DFT results

tetragonal Sn (P4/nmm, No. 129), under uniaxial strain of -2% in the [001] direction | DFT-LDA | volume 27 Å³/atom [measured: unstrained Sn (I41/amd): volume 27.05 Å³/atom (diffraction)]
MoCo9 (P-6m2), +1.6% biaxial strain in the (0001) plane | EAM (force field) | volume 12 Å³/atom
cubic LaPbAlTiO6 (F-43m, No. 216), under uniaxial strain of +3% in the [001] direction | MACE-MPA-0+D3(BJ) (machine-learned potential) | volume 12 Å³/atom
tetragonal intermetallic SrAl4 (I4/mmm, No. 139), (110) plane strained biaxially by +1.5% | PW91 | volume 23 Å³/atom
hexagonal Co6TiSiGe5 (P6mm, No. 183), at 15 gigapascals | DFT-LDA | volume 11 Å³/atom
elpasolite Rb2KInF6, (001) plane strained biaxially by +1.2% | r²SCAN | volume 19 Å³/atom [measured: unstrained Rb2KInF6 (Fm-3m): volume 18.78 Å³/atom (298 K, diffraction)]
monoclinic zirconium titanium nitride (Zr3Ti4N7) (C2/m, No. 12), under uniaxial strain of -1.6% in the [001] direction | PET-OMAD-S (machine-learned potential) | volume 10 Å³/atom
orthorhombic magnesium europium antimonide (Mg3Eu2Sb4) (Cmce, No. 64) | PBE+U | volume 28 Å³/atom
trigonal Ge2Ga2Te5 (P-3m1, No. 164) | rev-vdW-DF2 | volume 27 Å³/atom
tetragonal hafnium tin oxide (Hf3SnO8) (P-4m2, No. 115) | PET-OMat-S (machine-learned potential) | volume 11 Å³/atom
monoclinic Ge3SiO8 (C2/m, No. 12), under uniaxial strain of +1% in the [001] direction | GGA-PBE | volume 9 Å³/atom
hcp Os | GGA-PBE | volume 14 Å³/atom [measured: volume 13.98 Å³/atom (diffraction)]
monoclinic Al2TaSbO8 (P2, No. 3) | GGA-PBE | volume 10 Å³/atom
cubic KBaTiNbO6 (F-43m, No. 216) | r²SCAN | volume 13 Å³/atom
hexagonal intermetallic AlY6Li (P-6m2, No. 187) | GGA-PBE | volume 28 Å³/atom
tetragonal manganese nickel aluminum carbide (Mn6NiAlC2) (P4/mmm, No. 123) | r²SCAN (remark: doubtful) | volume 12 Å³/atom